Calculated properties

| Compound | Space group | Case | Functional | Remark | Result | expt. |
|---|---|---|---|---|---|---|
| monoclinic RuPtNi2Ge4 | Pm | +1.5% biaxial strain in the (010) plane | LAK | - | volume 15.1 Å³ per atom | - |
| rhombohedral NaICl2 | R-3m | - | PBE | doubtful: the cell is unstable against strain in DFT | C11 11.88 GPa; C12 24.74 GPa; C13 4.35 GPa; C33 17.59 GPa; C44 6.19 GPa | - |
| KAlSnO4 | P31c | - | r2SCAN | - | density 3.401 g/cm³; mean distance to the closest neighbouring atom 1.936 angstrom; length of lattice vector a 5.440 angstrom; unit-cell edge length c 9.477 angstrom; mean Sn-site bond distance (CN = 4) 1.940 angstrom | - |
| cubic Hf3N4 (hafnium(IV) nitride) | I-43d | - | PBEsol | - | ΔEf -1.49 eV per atom | - |
| rhombohedral YSc2In2N5 | R-3m | - | PBEsol | - | Debye temperature from elastic constants 581.5 K | - |
| GaAlO3 | R32 | +1.5% biaxial strain in the (0001) plane, other dimensions held | PET-OMAD-S (machine-learned potential) | - | elastic strain energy 7.123 meV per atom; half-trace of the in-plane stress tensor (compression negative) 8.060 GPa | - |
| Bi2Te3 | R-3m | -2.25% biaxial strain in the (0001) plane | LDA | - | mh* (harmonic average over directions) 0.059 m0; elastic strain energy 7.606 meV per atom; half-trace of the in-plane stress tensor (compression negative) -1.679 GPa | unstrained Bi2Te3 (R-3m): hole mass = 0.2 m_e (300 K) |
| monoclinic InSbS3 | C2/m | - | PBE+D3(BJ) | - | ΔEf -0.48 eV per atom | - |
| AgHgAsO3 | Cc | - | r2SCAN | - | electron band mass 2.43 m0 | - |
| trigonal GaAl2 | P-3m1 | -1.2% biaxial strain in the (0001) plane | PBEsol | doubtful: the k-mesh, or the interpolation on it, may be too coarse; without LO-TO splitting | highest-frequency Γ mode without LO–TO splitting 274 1/cm | - |
| Li4FeF7 | F-43m | - | SevenNet-0 (machine-learned potential) | without LO-TO splitting | highest-frequency Γ mode without LO–TO splitting 585 1/cm | - |
| monoclinic HfSi2N4 | Cc | at 2 GPa | PBEsol | - | largest N–ligand distance in the first coordination shell 1.899 angstrom; relative volume variation -0.997 % | - |
| cubic ordered Si0.5Sn0.5 | Fm-3m | - | PBEsol | - | ΔEf 0.27 eV per atom | - |
| rhombohedral SrAg4Sb2 | R-3m | - | PBE | - | volume 24.0 Å³ per atom | volume = 23.19 Å³/atom (295 K, diffraction) |
| rhombohedral PbTi2HfO6 | R32 | - | SevenNet-0 (machine-learned potential) | - | volume 12.0 Å³ per atom | - |
| tetragonal InPS4 | I-4 | at 2 GPa | PET-OMAD-S+D3(BJ) (machine-learned potential) | - | volume 20.9 Å³ per atom | InPS4 (I-4) at ambient pressure: volume = 23.87 Å³/atom (diffraction) |